| Formula | Symmetry | System | experiment | Method | V/N [A^3/atom] |
|---|---|---|---|---|---|
| Al₂Te₃ | Cc, No. 9 | - | - | r²SCAN+rVV10 | 31.7 |
| Bi₂GeTe₄ | R3̄m, No. 166 | - | volume 29.61 Å³/atom (diffraction) | r²SCAN+D4 | 32.8 |
| NdGeH | Cmcm, No. 63 | - | - | r²SCAN | 17.3 |
| BaP₂ | P2₁/c, No. 14 | - | - | r²SCAN+rVV10 | 26.6 |
| SiAs4Se8 | C2 | - | - | r²SCAN+rVV10 | 36.5 |
| CrP₂O₇ | P2₁, No. 4 | - | - | r²SCAN+U | 12.4 |
| La₂Ag₅Cd₅ | Pmmm, No. 47 | - | - | r²SCAN | 22.5 |
| LiSrAs | Pnma, No. 62 | - | volume 23.13 Å³/atom (295 K, diffraction) | r²SCAN | 23.2 |
| CoZn4 | I4/m | - | - | r²SCAN | 13.0 |
| MgHgCd2S4 | Pmn21 | - | - | r²SCAN+rVV10 | 24.5 |
| CaAcZn₂ | Fm3̄m, No. 225 | - | - | PBEsol | 26.2 |
| NaCd2InTe4 | I-4 | - | - | r²SCAN+rVV10 | 36.0 |
| LaPd4Te2 | P42/mnm | - | - | r²SCAN | 20.3 |
| Cu3SbSe4 | I-42m | - | volume 22.59 Å³/atom (diffraction) | r²SCAN+rVV10 | 22.3 |
| ScTe2 | Immm | - | - | r²SCAN+rVV10 | 27.0 |
| Sc₂GeS | I4₁/amd, No. 141 | - | - | r²SCAN | 19.4 |
| Hf₂NbIn | Cmcm, No. 63 | - | - | r²SCAN | 20.6 |
| Zr₇SiO₁₆ | Imm2, No. 44 | without spin polarization | - | r²SCAN | 12.3 |
| CsAs3O8 | P-3 | - | CsAs3O8 (C2/c): volume 14.53 Å³/atom (293 K, diffraction) | HSE06 | 16.1 |
| YIr₃P | I4mm, No. 107 | - | - | r²SCAN | 16.6 |
| FeCoB | Fmmm, No. 69 | - | - | r²SCAN | 8.8 |
| YB₆ | Pm3̄m, No. 221 | - | - | r²SCAN | 9.8 |
| Ta8Fe | I4/mmm | - | - | r²SCAN | 17.3 |
| hexagonal BaAl₂O₄ | P6₃, No. 173 | - | volume 14.95 Å³/atom (diffraction) | r²SCAN+rVV10 | 14.7 |